LaPd3S4 (Pm-3n, #223) by HSE06 hybrid DFT -> calculated band gap E_g 0.00 eV
CsHf2(AsO4)3 (R-3c, #167) by HSE06 hybrid DFT -> calculated band gap E_g 6.48 eV
BiSc(BO3)2 (R-3, #148) by HSE06 hybrid DFT -> calculated band gap E_g 5.16 eV
Ba15FeP48 (P1, #1) by r²SCAN+rVV10 -> calculated band gap E_g 0.64 eV
Zn2AlO2N (Cmc21) by QSGW -> calculated band gap E_g 4.98 eV
RbTaI6 (R-3, #148) by HSE06 hybrid DFT -> calculated band gap E_g 1.71 eV
breyite (calcium metasilicate) by GW (G0W0 from r²SCAN) -> calculated band gap E_g 8.04 eV
calcite-type scandium borate, start: r²SCAN by GW (G0W0 from r²SCAN) -> calculated band gap E_g 7.60 eV
Mo2TeSe3 (P2_1/m, #11) by r²SCAN+rVV10 -> calculated band gap E_g 0.81 eV; vs experimental value: Mo2TeSe3 (alloy, P63/mmc): optical gap 1.42 eV (1 layer, photoluminescence peak)
CuHg8Zn3Se12 (P1, #1) by r²SCAN+rVV10 -> calculated band gap E_g 0.00 eV
Ga4SnC4 (P6_3mc, #186) by HSE06 hybrid DFT -> calculated band gap E_g 1.34 eV
RbBa7Ta16O48 (P-31m, #162) by r²SCANh -> calculated band gap E_g 0.00 eV